Computed values

- V2HfCo2 in I4/mmm: DFT (PBE) ΔH_f 0.06 eV per atom
- CoLi2Cl4 in Cmmm, +1.5% [010] uniaxial strain, lateral dimensions fixed: DFT (PBEsol) largest atomic spin magnetic moment 2.465 Bohr magnetons, strain energy 0.584 meV/atom, axial stress under uniaxial loading (tensile positive) 0.660 GPa [measured: CoLi2Cl4 (Cmmm): ordered moment = 2.19 μB (for Co, in a crystal that orders only below 7 K, at 3.5 K, by neutron diffraction, on a powder)]
- ZrTiSn2 in Pmn21: DFT (r2SCAN) unit-cell parameter a 4.238 Å, lattice parameter b 7.267 Å, c-axis length 5.613 Å, crystallographic density D_x 7.233 g/cc, ⟨d_NN⟩ 2.821 Å, distance from zirconium to the closest atom in its first coordination shell 2.877 Å
- PbSrSe2 in R-3m: MACE-MPA-0 (machine-learned potential) G_VRH 24.42 GPa, polycrystalline Young's modulus (Hill) 61.01 GPa, elastic constant C11 71.44 GPa, elastic constant C12 20.45 GPa, elastic constant C13 29.45 GPa, elastic constant C33 63.49 GPa
- ZrHf2GeO8 in P2/m, (001)-plane biaxial strain: -1.5%: DFT (r2SCAN) unit-cell parameter a 4.648 Å, lattice parameter b 3.110 Å, c-axis length 9.647 Å, crystallographic density D_x 7.726 g/cc, ⟨d_NN⟩ 1.990 Å, distance from zirconium to the closest atom in its first coordination shell 2.070 Å
- Zr2SrBaO6 in Fm-3m, at a pressure of 16 GPa: DFT (PBEsol) (remark: doubtful) directional harmonic mean hole mass ⟨1/m_h*⟩⁻¹ 1.153 m_0
- R8 elemental tin: PBEsol+D3(BJ) (remark: doubtful: it includes the strain energy of another functional's geometry) total energy with respect to the diamond structure 2.60 meV/atom
- sinoite (disilicon dinitride oxide): HSEsol computed band-gap energy 6.47 eV